Calculated properties

Tl5CdZrLu [P4mm] | r²SCAN (remark: the magnetic order is undecided) | largest atomic moment: 0.27 μB | magnetisation: 0.04 T | size of the spin polarisation at Fermi level: 1 % | lead of parallel spins over the best other order: 3 meV per magnetic atom
Sc2Cu2Ge4O13 [P21/m] | r²SCAN+U | volume: 12.5 Å³/atom; vs measured: volume = 12.42 Å³/atom (diffraction)
MgK2Sb [P4/nmm] | GGA-PBEsol | formation energy: -0.41 eV/atom
HgS [C2/c] | r²SCAN+rVV10 | net magnetic moment: 0.00 μB/atom
Mg3TeSe2 [Cc], (101)-oriented surface | r²SCAN+rVV10 | surface energy: 0.56 J/m2
Y3InN [Pm-3m] | r²SCAN | bulk modulus: 92 GPa
oP10-FeB4 | r²SCAN | shear modulus: 206 GPa | Young's modulus: 498 GPa
GaAl4As5 [Cmc21], temperature: 300 | r²SCAN | lattice thermal conductivity along c at 300 K by the Boltzmann equation in r2SCAN: 41.81 W/(m K)